Calculated properties

Compound; Symmetry; System; Theory; Remark; Result; experiment
Sc3GaO; Pm-3m, no. 221; -; DFT (r2SCAN); -; bulk modulus 113 GPa; -
zinc blende BP; F-43m, no. 216; -; hybrid DFT (HSE06); -; theoretical least direct gap 4.34 eV; BP (F-43m): smallest direct gap = 4.25 eV (film, photo- and electroreflectance)
LuPdAl; Imma; -; DFT (r2SCAN); -; energy of the cheapest swap of two unlike atoms 0.32 eV; -
Cu3HfTe4; P-43m, no. 215; -; DFT (r2SCAN); -; "density 6.85 g/cm³; energy above competing phases 39 meV/atom; cohesive energy 3.79 eV/atom; states at Fermi level 0.77 per eV per atom"; -
Cd11Zn4ZrTe16; I-42m, no. 121; -; r2SCAN+rVV10; -; "density 5.70 g/cm³; energy above competing phases 72 meV/atom; cohesive energy 2.59 eV/atom"; -
MgBeSn2P4; I-4; -; DFT (r2SCAN); -; "density 3.67 g/cm³; cohesive energy 3.52 eV/atom"; -
Ca5Dy3Mn3Ti5O24; P1, no. 1; -; hybrid DFT (HSE06); -; volume 11.2 Å³/atom; -
ZnRuO4 (130) surface; Cmmm, no. 65; -; DFT (r2SCAN); -; surface energy 0.79 J/m2; -
NdGaSb2; I-42d, no. 122; -; hybrid DFT (HSE06); -; volume 26.6 Å³/atom; -
CuSbSe; C2/m, no. 12; -; r2SCAN+rVV10; -; volume 24.8 Å³/atom; -
ordered GeTe0.5Se0.5; Pm, no. 6; F interstitial defect; a hydrogen-like model (on r2SCAN+rVV10's band mass); a hydrogen-like estimate; "defect's acceptor level, above the valence-band top 0.00 eV; defect's deepest level, from the nearer band edge 0.00 eV"; -
Pt4Cu3Al; I4/mmm; -; DFT (r2SCAN); -; volume 13.6 Å³/atom; -